Formula & Symmetry & Method & Result & observed \\
\hline
NaEu2Cu2P3 & R-3m & DFT (PBE) & largest atomic moment 6.45 μB; magnetisation 0.90 T; size of the spin polarisation at Fermi level 83 %; lead of parallel spins over the best other order 4 meV per magnetic atom & - \\
Rb$_{2}$YBrF$_{4}$ & #123 & DD-r²SCANH with spin-orbit coupling & excess of the least direct gap over the band gap by DD-r2SCANH 0.00 eV & - \\
CsCdScSe2S & Cmcm & r²SCAN+rVV10 & net magnetic moment 0.00 μB per atom & - \\
CaOsSb & Pnma & r2SCAN meta-GGA & volume 21.5 Å³ per atom & - \\
SrScCl$_{5}$ (strontium scandium chloride) & #15 & r2SCAN meta-GGA & net magnetic moment 0.00 μB per atom & - \\
CsMgAs (cesium magnesium arsenide) & #129 & r2SCAN meta-GGA & volume 31.1 Å³ per atom & - \\
K$_{6}$MnS$_{4}$ (potassium manganese sulfide) & #186 & r²SCAN+rVV10 & spin polarisation of a current along its best direction 0.0 %; largest altermagnetic splitting 0.00 eV; mean altermagnetic splitting 0.000 eV; lead of the best altermagnetic order over the best other -0.4 meV per magnetic atom & - \\
ScZnGa & P63mc & r2SCAN meta-GGA & formation energy -0.62 eV per atom & - \\
W3Te2SeS3 & Cm & r²SCAN+D4 & calculated excess of a free layer's least direct gap over its band gap 0.03 eV; depth of a free layer's highest filled level below the vacuum's 5.31 eV; step in the vacuum level across a free layer 1.30 eV; calculated excess of a free layer's band gap over the crystal's 0.68 eV; net moment of a free layer 0 μB per nm² & - \\
GdRhPdSn & F-43m & DFT (PBE) & formation energy -0.74 eV per atom & - \\
ordered Nb$_{4}$Se$_{0.5}$S$_{0.5}$ & #129 & r²SCAN+rVV10 & formation energy -0.43 eV per atom & - \\
V$_{2}$Co$_{3}$Si (vanadium cobalt silicide) & #194 & r2SCAN meta-GGA & density 7.33 g/cm³; energy above competing phases 71 meV/atom; cohesive energy 4.99 eV/atom; states at Fermi level 0.86 per eV per atom & - \\
Ba2LaBiO6 & R-3 & HSE06 hybrid DFT & calculated least direct gap 3.81 eV & Ba2LaBiO6 (monoclinic double perovskite, C2/m): optical gap = 1.77 eV (powder, diffuse reflectance) \\
Sr2VMoO6 & Fm-3m & HSE06 hybrid DFT & volume 12.1 Å³ per atom & - \\
Na$_{2}$NpO$_{4}$ (sodium neptunium oxide) & #65 & r2SCAN meta-GGA & volume 15.9 Å³ per atom & - \\
CaYAu$_{2}$Si$_{2}$ (calcium yttrium gold silicide) & #187 & r2SCAN meta-GGA & volume 21.1 Å³ per atom & - \\
perovskite NaSbO$_{3}$ & - & DFT (PBEsol) & volume 11.4 Å³ per atom & volume = 11.21 Å³/atom (diffraction) \\
TiMnSb$_{2}$ (titanium manganese antimonide) & #164 & DFT (PBE) & net magnetic moment 0.92 μB per atom & - \\
CaRu$_{2}$P$_{2}$ (calcium ruthenium phosphide) & #139 & r2SCAN meta-GGA & volume 16.2 Å³ per atom & - \\
KBaMnIO$_{6}$ & #216 & r²SCAN+U & largest atomic moment 4.21 μB; magnetisation 0.00 T; lead of parallel spins over the best other order -42 meV per magnetic atom & - \\
KNaPd & Pnma & HSE06 hybrid DFT & calculated least direct gap 0.76 eV & - \\
cubic CoSe$_{2}$ & - & r2SCAN meta-GGA & formation energy -0.33 eV per atom & formation enthalpy = -92.5 kJ/mol, or -0.32 eV/atom (298.15 K, from cell measurements at 343 to 431 K, electrochemical cell) \\
Mn(HCO$_{3}$)$_{2}$ & #61 & r²SCAN+U+rVV10 & volume 9.6 Å³ per atom & - \\
U$_{5}$Ga$_{3}$N (uranium gallium nitride) & #193 & r2SCAN meta-GGA & density 12.13 g/cm³; energy above competing phases 104 meV/atom; cohesive energy 4.94 eV/atom; states at Fermi level 1.27 per eV per atom & - \\